Calculated properties

Q: What does r2SCAN+rVV10 give for BeTe (space group P-3m1)?
A: The calculated smallest direct gap is 2.978 eV.
In experiments on BeTe (zinc blende, F-43m), the smallest direct gap is 4.1 eV (300 K, optical reflection).

Q: What does HSE06 hybrid DFT give for Ti3N4 (titanium(IV) nitride) (space group R-3m)?
A: The calculated smallest direct gap is 0.626 eV and the hole mass (harmonic mean over directions) is 0.275 m_e.

Task: estimate the HSE06 hybrid DFT result for Al3GaN4 (space group C2/m).
Answer: calculated smallest direct gap 4.907 eV
Experimentally, Al0.75Ga0.25N (alloy, wurtzite, P63mc) has a band gap of 5.25 eV (film, 300 K, deep-UV photoluminescence).

Q: What does DFT-LDA give for CsRbK2BeAs2 (space group R3m)?
A: The calculated smallest direct gap is 0.440 eV.

Q: What does HSE12s give for ZnBeTe2 (space group P-4m2) (under uniaxial strain of +1.6% in the [110] direction, other dimensions fixed)?
A: The calculated smallest direct gap is 2.782 eV.

Q: What does DSH give for GaInNa2H4 (space group Amm2)?
A: The calculated smallest direct gap is 1.940 eV.

Q: What does HSE06 hybrid DFT give for Ga2STe2 (space group Imm2) (external pressure of 4 GPa)?
A: The calculated smallest direct gap is 2.330 eV.

Task: estimate the DD-RSH-CAM result for BaSr5SSe3Te2 (space group Cm) (-1.6% uniaxial strain along [100]).
Answer: calculated smallest direct gap 3.392 eV

Task: estimate the vdW-DF2 result for ZnBa3N2O (space group P4/mmm).
Answer: calculated smallest direct gap 0.732 eV

Q: What does HSE06 hybrid DFT give for AlBP2 (space group R3m) (external pressure of 8 GPa)?
A: The calculated smallest direct gap is 2.510 eV.

Q: What does HSE06 hybrid DFT give for Ag2ZnSiS4 (space group Pmn21) (+1% biaxial strain in the (001) plane)?
A: The calculated smallest direct gap is 2.559 eV.
Experiment gives unstrained Ag2ZnSiS4 (monoclinic, Pc) a band gap of 3.28 eV (direct).

Task: estimate the HSE06 hybrid DFT result for Sc2O2Se (space group P-3m1) (using the Sc2O2S cell parameters).
Answer: calculated smallest direct gap 3.126 eV

Task: estimate the rMS-RPBEl result for Tl2PdF6 (space group Fm-3m).
Answer: calculated smallest direct gap 2.447 eV

Task: estimate the DFT-LDA result for Hf2N2S (space group Immm) (under uniaxial strain of -3.6% in the [010] direction, other dimensions fixed).
Answer: calculated smallest direct gap 2.018 eV

Task: estimate the TPSS result for Ca3BAsO3 (space group P6_3/mmc).
Answer: calculated smallest direct gap 2.413 eV

Q: What does SCAN+rVV10 give for AuTlI2 (space group C2/m) (under uniaxial strain of +1% in the [001] direction, other dimensions fixed)?
A: The calculated smallest direct gap is 2.210 eV.